{"formula": "cubic perovskite KTaO3", "case": "ε_[111] = -4.5%, uniaxial", "xc": "rVV10", "volume [A^3/atom]": 12.8, "experimental value": "unstrained KTaO3 (Pm-3m): volume 12.69 Å³/atom (298 K, diffraction)"}
{"formula": "HfO2", "sg": "P42/nmc, #137", "xc": "SevenNet-0 (machine-learned potential)", "volume [A^3/atom]": 11.3, "experimental value": "HfO2 (P21/c): volume 11.53 Å³/atom (diffraction)"}
{"formula": "Cu2MnGaTe4", "sg": "I-4, #82", "case": "biaxially strained by -1.6% in the (001) plane", "xc": "PET-OMat-S (machine-learned potential)", "volume [A^3/atom]": 27.6}
{"formula": "Hf2ZrNbN4", "sg": "Cmmm, #65", "case": "ε_[001] = -3%, uniaxial", "xc": "PET-OMAD-S (machine-learned potential)", "volume [A^3/atom]": 11.1}
{"formula": "ordered NbAs0.75P0.25", "sg": "C2, #5", "case": "biaxially strained by -1.6% in the (010) plane", "xc": "PET-MAD-S 1.6+D3(BJ) (machine-learned potential)", "volume [A^3/atom]": 16.6}
{"formula": "Li2CrMnO4", "sg": "C2/c, #15", "xc": "PBE+U", "volume [A^3/atom]": 9.3}
{"formula": "ordered Ga0.2Al0.8Sb", "sg": "R3m, #160", "xc": "DFT (PBE)", "volume [A^3/atom]": 30.2}
{"formula": "Ti3Ge", "sg": "Pm-3n, #223", "xc": "DFT (PBEsol)", "volume [A^3/atom]": 15.5}
{"formula": "Li2Co3Ni3C2", "sg": "P-4m2, #115", "xc": "PET-OMat-S (machine-learned potential)", "volume [A^3/atom]": 10.3}
{"formula": "Ti4FeS8", "sg": "C2/m, #12", "case": "at 5 gigapascals", "xc": "r2SCAN meta-GGA", "volume [A^3/atom]": 16.1, "experimental value": "Ti4FeS8 (C2/m) at ambient pressure: volume 17.82 Å³/atom (diffraction)"}
{"formula": "ScBa2NbO6", "sg": "P4/mmm, #123", "xc": "MACE-MPA-0 (machine-learned potential)", "volume [A^3/atom]": 14.6}
{"formula": "ordered Ga0.75Al0.25N", "sg": "Pm, #6", "xc": "PET-OMAD-S (machine-learned potential)", "volume [A^3/atom]": 11.2}
{"formula": "Fe3Se4", "sg": "C2/m, #12", "case": "magnetic moments reversed on every other (010) plane", "xc": "DFT (PBEsol)", "volume [A^3/atom]": 15.0, "experimental value": "Fe3Se4 (C2/m): volume 17.70 Å³/atom (diffraction)"}
{"formula": "Mg2CrMoO8", "sg": "Amm2", "xc": "DFT (PBEsol)", "volume [A^3/atom]": 12.6}
{"formula": "Rb2PbZnBr6", "sg": "P4/mmm, #123", "case": "at 1.5 gigapascals", "xc": "DFT (PBE)", "volume [A^3/atom]": 34.7}
{"formula": "Ba4BiAsSb2O12", "sg": "I4/mmm, #139", "case": "ε_[001] = +1%, uniaxial", "xc": "DFT (PBEsol)", "volume [A^3/atom]": 14.8}